Q: What does r2SCAN give for orthorhombic Ge5Ru3Y2 (Ibam)?
A: The magnetic moment per atom is 0.00 μB per atom.

Q: What does r2SCAN+rVV10 give for Sr3CaO4 (Cmmm)?
A: The magnetic moment per atom is 0.00 μB per atom.

Q: What does r2SCAN+U give for monoclinic F3HMgMn (Cc)?
A: The magnetic moment per atom is 0.00 μB per atom.

Q: What does r2SCAN give for tetragonal Al2EuGa2 (I4/mmm)?
A: The magnetic moment per atom is 1.41 μB per atom.
As measured, it has a saturation moment per atom of 1.4 μB (tetragonal ordered BaAl4-type, Al on 4d and Ga on 4e, single crystal, 1.8 K, magnetisation isotherms up to 7 T).

Q: What does HSE06+D3 give for Pt6S5Br2 (I-4m2)?
A: The magnetic moment per atom is 0.00 μB per atom.

Q: What does PBE give for Pd9In (C2)?
A: The magnetic moment per atom is 0.00 μB per atom.

Q: What does r2SCAN+rVV10 give for monoclinic AgLiO2 (Cm)?
A: The magnetic moment per atom is 0.00 μB per atom.

Q: What does PBE give for tetragonal Co3Ga2IrV2 (P-4m2)?
A: The magnetic moment per atom is 0.50 μB per atom.

Q: What does r2SCAN+rVV10 give for cubic BrIn (Pm-3m)?
A: The magnetic moment per atom is 0.00 μB per atom.

Task: estimate the r2SCAN result for cubic Cr2F6K (Fm-3m).
Answer: magnetic moment per atom 0.78 μB per atom

Task: estimate the PBE result for cubic LiMg2Si (Fm-3m).
Answer: magnetic moment per atom 0.00 μB per atom

Task: estimate the r2SCAN+rVV10 result for hexagonal Al3Ba3C16 (P6/mmm).
Answer: magnetic moment per atom 0.00 μB per atom

Task: estimate the PBE result for orthorhombic BSi2Ta5 (Fmmm).
Answer: magnetic moment per atom 0.00 μB per atom

Task: estimate the r2SCAN+U result for trigonal OV (P-3m1).
Answer: magnetic moment per atom 0.00 μB per atom

Task: estimate the r2SCAN+U result for tetragonal CrO5Sr3 (P4/mmm).
Answer: magnetic moment per atom 0.00 μB per atom

Task: estimate the r2SCAN+rVV10 result for Eu3IBrF4 (I4mm) (remark: the magnetic order is undecided).
Answer: magnetic moment per atom 2.33 μB per atom